DFT results

PtSn<sub>2</sub>S<sub>3</sub>Se<sub>3</sub> (space group P3m1, trigonal) by r2SCAN+rVV10 => density 6.138 g cm⁻³, mean nearest-neighbor separation 2.564 Å, a 3.705 Å, lattice parameter c 17.43 Å, average distance from the Sn site to its 6 nearest neighbors 2.633 Å
BeBiO<sub>3</sub> (space group R3, rhombohedral) by r2SCAN meta-GGA => density 7.104 g cm⁻³, mean nearest-neighbor separation 1.712 Å, a 5.314 Å, lattice parameter c 15.26 Å, average distance from the Be site to its 6 nearest neighbors 2.254 Å
Cs<sub>2</sub>SnCl<sub>5</sub>I (space group I4mm, tetragonal) by r2SCAN meta-GGA => density 3.641 g cm⁻³, mean nearest-neighbor separation 2.797 Å, a 7.774 Å, lattice parameter c 10.40 Å, average distance from the Sn site to its 5 nearest neighbors 2.464 Å
HfSnPtSe<sub>5</sub>S (space group P1, triclinic) by r2SCAN+rVV10 => density 6.860 g cm⁻³, mean nearest-neighbor separation 2.514 Å, a 6.240 Å, lattice parameter b 6.363 Å, lattice parameter c 6.380 Å, average distance from S to its 3 nearest neighbors 2.513 Å
Ta2MoC2Si (space group I4mm) by r2SCAN meta-GGA => density 10.51 g cm⁻³, mean nearest-neighbor separation 2.209 Å, a 3.043 Å, lattice parameter c 17.41 Å, average distance from the Mo site to its 5 nearest neighbors 2.183 Å
Mg<sub>4</sub>SSe<sub>3</sub> (space group R3m, rhombohedral) by r2SCAN meta-GGA => density 2.998 g cm⁻³, mean nearest-neighbor separation 2.525 Å, a 4.153 Å, lattice parameter c 40.74 Å, average distance from the Mg site to its 4 nearest neighbors 2.545 Å
Mn<sub>3</sub>Ge<sub>4</sub>S<sub>3</sub>Se<sub>4</sub> (space group R3m, rhombohedral) by DFT (PBEsol) (remark: not the ground state) => density 5.372 g cm⁻³, mean nearest-neighbor separation 2.651 Å, a 3.777 Å, lattice parameter c 65.12 Å, average distance from the Mn site to its 6 nearest neighbors 2.625 Å
MgCdZn<sub>2</sub>S<sub>4</sub> (space group R3m, rhombohedral) by r2SCAN meta-GGA => density 3.782 g cm⁻³, mean nearest-neighbor separation 2.384 Å, a 3.931 Å, lattice parameter c 38.95 Å, average distance from the S site to its 4 nearest neighbors 2.419 Å
Mg<sub>2</sub>ZrCu<sub>4</sub>Ge (space group P4/mmm, tetragonal) by r2SCAN meta-GGA => density 6.338 g cm⁻³, mean nearest-neighbor separation 2.697 Å, a 4.203 Å, lattice parameter c 6.920 Å, average distance from the Cu site to its 14 nearest neighbors 2.899 Å
Nb<sub>6</sub>C<sub>2</sub>ON<sub>3</sub> (space group Cm, monoclinic) by r2SCAN meta-GGA => density 7.557 g cm⁻³, mean nearest-neighbor separation 2.088 Å, a 10.56 Å, lattice parameter b 5.853 Å, lattice parameter c 5.208 Å, angle between the a and c axes of the conventional cell 119.2 deg
monoclinic In2Ge2ScGaSe6 (space group C2) by r2SCAN meta-GGA => density 5.494 g cm⁻³, mean nearest-neighbor separation 2.707 Å, a 7.193 Å, lattice parameter b 12.26 Å, lattice parameter c 6.929 Å, angle between the a and c axes of the conventional cell 107.6 deg
Nb<sub>2</sub>SiC (space group P6<sub>3</sub>/mmc, hexagonal) by r2SCAN meta-GGA => density 6.738 g cm⁻³, mean nearest-neighbor separation 2.325 Å, a 3.230 Å, lattice parameter c 12.33 Å, average distance from the Si site to its 12 nearest neighbors 2.940 Å
CdZn<sub>5</sub>Te<sub>6</sub> (space group Pmm2, orthorhombic) by r2SCAN meta-GGA => density 5.632 g cm⁻³, mean nearest-neighbor separation 2.662 Å, a 4.372 Å, lattice parameter b 13.15 Å, lattice parameter c 6.181 Å, average distance from the Te site to its 4 nearest neighbors 2.681 Å
Zn<sub>2</sub>SeTe (space group Pmm2, orthorhombic) by r2SCAN meta-GGA => density 5.477 g cm⁻³, mean nearest-neighbor separation 2.531 Å, a 4.176 Å, lattice parameter b 4.176 Å, lattice parameter c 17.59 Å, average distance from the Zn site to its 4 nearest neighbors 2.553 Å
CaY<sub>3</sub>Pt<sub>4</sub>Mg<sub>2</sub> (space group C2, monoclinic) by r2SCAN meta-GGA => density 8.727 g cm⁻³, mean nearest-neighbor separation 2.790 Å, a 7.313 Å, lattice parameter b 8.430 Å, lattice parameter c 7.307 Å, angle between the a and c axes of the conventional cell 106.4 deg
CdRhF6 (space group R-3) by r2SCAN meta-GGA => density 4.994 g cm⁻³, mean nearest-neighbor separation 1.956 Å, a 5.125 Å, lattice parameter c 14.44 Å, average distance from the Cd site to its 6 nearest neighbors 2.231 Å
HfAgSn<sub>2</sub> (space group P4/mmm, tetragonal) by r2SCAN meta-GGA => density 10.25 g cm⁻³, mean nearest-neighbor separation 3.055 Å, a 4.585 Å, lattice parameter c 4.038 Å, average distance from the Hf site to its 12 nearest neighbors 3.117 Å
SrCaTi2O6 (space group Imm2) by r2SCAN meta-GGA => density 4.579 g cm⁻³, mean nearest-neighbor separation 2.024 Å, a 5.473 Å, lattice parameter b 7.696 Å, lattice parameter c 5.500 Å, average distance from Ca to its 5 nearest neighbors 2.457 Å
TiNiGe half-Heusler by DFT (PBEsol) => density 6.807 g cm⁻³, mean nearest-neighbor separation 2.421 Å, a 5.592 Å, average distance from the Ge site to its 4 nearest neighbors 2.421 Å [measured: TiNiGe (NiTiSi type, Pnma): density 7.11 g/cm³ (293 K, X-ray density, X-ray diffraction)]
AuCuSb (space group F-43m, cubic) by r2SCAN meta-GGA => density 10.34 g cm⁻³, mean nearest-neighbor separation 2.712 Å, a 6.262 Å, average distance from the Cu site to its 4 nearest neighbors 2.712 Å
TlPS3 (space group Immm) by HSE06 hybrid DFT => density 4.086 g cm⁻³, mean nearest-neighbor separation 2.278 Å, a 7.102 Å, lattice parameter b 8.347 Å, lattice parameter c 9.093 Å, average distance from the Tl site to its 10 nearest neighbors 3.561 Å [measured: a = 6.892, b = 7.932, c = 9.019 Å (diffraction, on the paper's own axes)]
NiLi<sub>3</sub> (space group P4/mmm, tetragonal) by DFT (PBEsol) => density 2.321 g cm⁻³, mean nearest-neighbor separation 2.542 Å, a 2.598 Å, lattice parameter c 8.425 Å, mean distance between the Li site and its first-shell neighbors 2.834 Å
Mg<sub>3</sub>ZnSi<sub>2</sub> (space group Pn-3m, cubic) by r2SCAN meta-GGA => density 2.680 g cm⁻³, mean nearest-neighbor separation 2.694 Å, a 6.223 Å, average distance from Mg to its 4 nearest neighbors 2.694 Å, average distance from Zn to its 4 nearest neighbors 2.694 Å
La<sub>2</sub>CdSi (space group Pmmm, orthorhombic) by r2SCAN meta-GGA => density 6.274 g cm⁻³, mean nearest-neighbor separation 3.255 Å, a 3.638 Å, lattice parameter b 4.073 Å, lattice parameter c 7.472 Å, average distance from the Cd site to its 14 nearest neighbors 3.595 Å